First-principles data

The (11-20) surface of TiTa3C3 (space group R3m) (7.7 Å film) was studied in DFT-PBE (remark: doubtful: it includes the strain energy of another functional's geometry), where its surface formation energy equals 3.6 J/m².

N3 Ti2 Zr1 (space group I4/mmm, #139) was studied in r2SCAN+D3(BJ), where its electronic density of states near the Fermi level (within about 0.4 eV) equals 0.390 states/eV per atom.

Within DFT-PBEsol, the (11-20) surface of HgZn2SeTe2 (space group P3m1) (6.4 Å film) is found to have a CBM depth below vacuum of 3.9 eV.

The (110) surface of AgCu2Al3 (space group P2/m) (9.5 Å film) was studied in DFT-r2SCAN, where its electronic density of states near the Fermi level (within about 0.2 eV) equals 0.228 states/eV per atom.

C1 Ge1 O16 Si6 (space group P-4, #81) was studied in r2SCAN+rVV10 (remark: doubtful: it includes the strain energy of another functional's geometry), where its formation enthalpy equals -2.6 eV/atom.

Within MS2, Ge-site Al in a sheet of Ge1 Se1 (12.5% Al) is found to have an electron work function of 3.4 eV.

Within DFT-HSE06, an isolated sheet of β-ZrNCl (1 layer) is found to have a VBM depth below vacuum of 7.3 eV.

A (001)-oriented surface of anti-PbCl2-type Cs2Se (21.4 Å film) was studied in DFT-r2SCAN, where its mean nearest-neighbour (NN) spacing equals 3.545 Å, its film thickness (nucleus to nucleus) equals 20.02 Å and its shortest interatomic distance equals 3.465 Å.

PbSnSeTe (space group R3m) was studied in DFT-PBEsol, where its cell parameter a equals 4.374 Å and its c equals 21.42 Å.

An isolated sheet of Cl1 Fe1 O1 (space group Pmmn, #59) (1 layer) was studied in rev-vdW-DF2 (remark: not the ground state), where its energy of cleavage equals 0.2 J/m².

A (001)-oriented surface of Mo2 W1 (space group Fmmm, #69) (20.2 Å film) was studied in WC (remark: doubtful: it includes the strain energy of another functional's geometry), where its surface formation energy equals 3.2 J/m².

Within rSCAN, Al1 Sc1 Se3 (space group P3m1, #156) is found to have a calculated E_g^dir of 1.799 eV.

Within PBEsol+D3(BJ), an isolated sheet of Al2 S1 Se1 (space group P3m1, #156) (4 layers) (remark: doubtful) is found to have a VBM depth below vacuum of 5.5 eV.

Within PET-OMat-S (machine-learned potential), the (100) surface of PtNiSi2 (space group Pmn21) (5.2 Å film) is found to have a surface formation energy of 1.5 J/m².

The (11-20) surface of Ti (space group P6/mmm) (6.8 Å film) was studied in DFT-PBE, where its electron work function equals 3.8 eV. Experimentally, Ti (P63/mmc) has a work function of 4.33 eV (clean surface in vacuum).

Within DFT-PBEsol, a (11-20) film of NiCu (about 7 Å thick ({110} on the underlying cubic axes), with Ru for the outermost Cu) is found to have a total magnetic moment per atom of 0.6 μ_B/atom.

A (010)-oriented surface of Pb5 S1 Se4 (space group Immm, #71) (6.2 Å film) was studied in DFT-PBE, where its VBM depth below vacuum equals 4.4 eV.

S-site Cl in P2 S3 Y4 (space group P-6m2, #187) (1 in 9) was studied in DFT (LDA), where its cell parameter a equals 8.058 Å, its c equals 3.728 Å, its average nearest-neighbor distance at the 4-coordinate dopant site equals 2.668 Å and its lattice volume change on a per-atom basis equals -0.435 %.

Within DFT-r2SCAN, Mg1 Mn2 O4 (space group I41/a, #88) (remark: not the ground state) is found to have a cell parameter a of 6.049 Å and a c of 8.248 Å.

Within PBE0@PBE, polar orthorhombic ZrO2 is found to have a calculated E_g^dir of 6.750 eV. In the lab, ZrO2 (monoclinic, P21/c) shows a smallest direct gap of 5.3 eV (electron energy loss spectroscopy).

Within DFT (LDA), Ge2 Si6 Ta2 V1 W1 (space group I4mm, #107) (remark: doubtful: it includes the strain energy of another functional's geometry) is found to have an E_mix (ref. WTaGeSi3 and VTaGeSi3, both P4mm) of -6.356 meV/atom.

Within DFT-PBEsol, Ge1 N8 Si5 (space group Pm, #6) is found to have a cell parameter a of 7.680 Å, a lattice parameter b of 2.939 Å and a c of 7.703 Å.

Within DFT-PBEsol, Si-site In in monoclinic La2SiO5 (1 in 4) is found to have a total spin moment m_s of the cell of 0.999 μ_B and a maximum local spin moment of 0.272 μ_B.

In3 Ni1 Pd1 (space group P3m1, #156) was studied in PET-OMat-S (machine-learned potential), where its formation enthalpy equals -0.3 eV/atom.